Computed values

ZrCu2In in Fm-3m, at 8 gigapascals by PBEsol => lattice constant a 6.234 Å, density 9.132 g/cm³, mean distance to the nearest neighbour 2.700 Å, shortest distance from Zr to its first shell of neighbours 2.700 Å, longest distance from Zr to its first shell of neighbours 2.700 Å, change in volume -5.193 % [measured: ZrCu2In (Fm-3m) at ambient pressure: a = 6.37 Å (diffraction)]
BaIn2Ga2 in I4/mmm, at 2 gigapascals by r2SCAN => lattice constant a 4.724 Å, lattice constant c 11.17 Å, density 6.749 g/cm³, mean distance to the nearest neighbour 2.844 Å, shortest distance from Ba to its first shell of neighbours 3.568 Å, longest distance from Ba to its first shell of neighbours 3.657 Å
Nb2AlC in R-3m, +1.5% (0001) biaxial strain by r2SCAN => lattice constant a 3.162 Å, lattice constant c 20.90 Å, density 6.187 g/cm³, mean distance to the nearest neighbour 2.370 Å, shortest distance from Nb to its first shell of neighbours 2.185 Å, longest distance from Nb to its first shell of neighbours 2.185 Å [measured: unstrained Nb2AlC (P63/mmc): density = 6.34 g/cm³ (polycrystal)]
TiSi2C3 in P3m1, at 20 gigapascals by r2SCAN => lattice constant a 3.058 Å, lattice constant c 7.658 Å, density 3.751 g/cm³, mean distance to the nearest neighbour 1.860 Å, shortest distance from C to its first shell of neighbours 1.830 Å, longest distance from C to its first shell of neighbours 2.019 Å
Pt3Co in Pm-3m by r2SCAN => lattice constant a 3.870 Å, density 18.45 g/cm³, mean distance to the nearest neighbour 2.737 Å, mean distance from Pt to its 12 nearest neighbours 2.737 Å [measured: a = 3.831 Å (Cu3Au (L1_2) type, ordered at 700 C)]
Ti2Rh in I4/mmm, -2.4% (001) biaxial strain by r2SCAN => lattice constant a 2.977 Å, lattice constant c 10.06 Å, density 7.400 g/cm³, mean distance to the nearest neighbour 2.658 Å, shortest distance from Rh to its first shell of neighbours 2.658 Å, longest distance from Rh to its first shell of neighbours 2.658 Å [measured: unstrained Ti2Rh (MoSi2 type, I4/mmm): a = 3.078, c = 9.882 Å; unstrained Ti2Rh (phase not stated): density = 6.76 g/cm³]
TiPtFeAl in I-4m2 by PBEsol => lattice constant a 4.244 Å, lattice constant c 5.997 Å, density 10.02 g/cm³, mean distance to the nearest neighbour 2.598 Å, mean distance from Pt to its 8 nearest neighbours 2.598 Å
PtNi5 in P-6m2, +1.5% (0001) biaxial strain by PBEsol => lattice constant a 2.604 Å, lattice constant c 11.95 Å, density 11.57 g/cm³, mean distance to the nearest neighbour 2.457 Å, shortest distance from Pt to its first shell of neighbours 2.604 Å, longest distance from Pt to its first shell of neighbours 2.631 Å
Tl3In2I5 in C2/m by HSE06 => lattice constant a 16.60 Å, lattice constant b 5.006 Å, lattice constant c 12.26 Å, density 5.532 g/cm³, mean distance to the nearest neighbour 3.531 Å, β of the conventional cell 119.5 °
RbK3N4F2 in Cm, at 10 gigapascals by r2SCAN => lattice constant a 14.10 Å, lattice constant b 3.256 Å, lattice constant c 6.673 Å, density 3.249 g/cm³, mean distance to the nearest neighbour 1.976 Å, shortest distance from Rb to its first shell of neighbours 2.619 Å
LaGa2Ge2 in I4/mmm by r2SCAN => lattice constant a 4.784 Å, lattice constant c 9.263 Å, density 6.635 g/cm³, mean distance to the nearest neighbour 2.709 Å
NbP in I41md by r2SCAN => lattice constant a 3.337 Å, lattice constant c 11.44 Å, density 6.459 g/cm³, mean distance to the nearest neighbour 2.538 Å, mean distance from P to its 6 nearest neighbours 2.541 Å [measured: a = 3.34, c = 11.408 Å (β), density = 6.5 g/cm³ (tetragonal, 298 K)]
Na3LiSr2O4 in Cm by r2SCAN => lattice constant a 14.04 Å, lattice constant b 3.654 Å, lattice constant c 6.346 Å, density 3.599 g/cm³, mean distance to the nearest neighbour 2.255 Å, β of the conventional cell 116.7 °
Al4AsSb3 in I-42m by r2SCAN => lattice constant a 6.053 Å, lattice constant c 12.09 Å, density 4.110 g/cm³, mean distance to the nearest neighbour 2.557 Å
BeCu2Cl4 in I-42m by r2SCAN => lattice constant a 5.375 Å, lattice constant c 9.719 Å, density 3.287 g/cm³, mean distance to the nearest neighbour 2.114 Å, mean distance from Cl to its 3 nearest neighbours 2.222 Å
Hf2GaC in P63/mmc by r2SCAN => lattice constant a 3.279 Å, lattice constant c 13.92 Å, density 11.24 g/cm³, mean distance to the nearest neighbour 2.432 Å
SrPo in Fm-3m by r2SCAN => lattice constant a 6.857 Å, density 6.110 g/cm³, mean distance to the nearest neighbour 3.429 Å, mean distance from Po to its 6 nearest neighbours 3.429 Å [measured: a = 6.796 Å (NaCl type, 298 K), density = 6.3 g/cm³ (halite type)]
γ-CuBr in F-43m, at 2 gigapascals by HSE06 => lattice constant a 5.653 Å, density 5.274 g/cm³, mean distance to the nearest neighbour 2.448 Å, shortest distance from Br to its first shell of neighbours 2.448 Å, longest distance from Br to its first shell of neighbours 2.448 Å, change in volume -4.601 % [measured: CuBr (sphalerite, F-43m) at ambient pressure: density = 5.06 g/cm³; CuBr (zinc blende, F-43m) at ambient pressure: a = 5.69 Å (300 K, X-ray diffraction)]
Ag4Cl3Br in I-42m, +1.5% [001] uniaxial strain by r2SCAN => lattice constant a 6.005 Å, lattice constant c 12.28 Å, density 4.632 g/cm³, mean distance to the nearest neighbour 2.607 Å, shortest distance from Ag to its first shell of neighbours 2.592 Å, longest distance from Ag to its first shell of neighbours 2.701 Å
Sr2ZnCdO2Te2 in Cm by r2SCAN => lattice constant a 14.13 Å, lattice constant b 4.312 Å, lattice constant c 6.575 Å, density 5.314 g/cm³, mean distance to the nearest neighbour 2.309 Å, β of the conventional cell 92.55 °
GeAs in C2/m by r²SCAN+D3(BJ) => lattice constant a 6.530 Å, lattice constant b 3.770 Å, lattice constant c 8.084 Å, density 5.113 g/cm³, mean distance to the nearest neighbour 2.440 Å, mean distance from Ge to its 4 nearest neighbours 2.442 Å [measured: GeAs (tetragonal high-pressure phase (distorted NaCl), quenched, I4mm): density = 6.1 g/cm³ (X-ray density)]
YSF in Pnma, -2% biaxial strain in the (001) plane by r2SCAN => lattice constant a 11.22 Å, lattice constant b 3.941 Å, lattice constant c 5.392 Å, density 3.900 g/cm³, mean distance to the nearest neighbour 2.408 Å, shortest distance from S to its first shell of neighbours 2.711 Å [measured: unstrained YSF (hexagonal β, P63/mmc): density = 3.93 g/cm³ (293 K, directly measured, not X-ray, direct density measurement)]
In2SeS in Cm, +2% [010] uniaxial strain by r²SCAN+D3(BJ) => lattice constant a 11.61 Å, lattice constant b 4.105 Å, density 5.563 g/cm³, mean distance to the nearest neighbour 2.589 Å, shortest distance from Se to its first shell of neighbours 2.659 Å, mean transverse strain -0.942 %
B19 TiAu in Pmma by r2SCAN => lattice constant a 4.607 Å, lattice constant b 2.961 Å, lattice constant c 4.941 Å, density 12.06 g/cm³, mean distance to the nearest neighbour 2.831 Å, shortest distance from Au to its first shell of neighbours 2.831 Å [measured: a = 4.632, c = 4.886 Å (orthorhombic Pmma, 300 K, x-ray diffraction, on the paper's own axes)]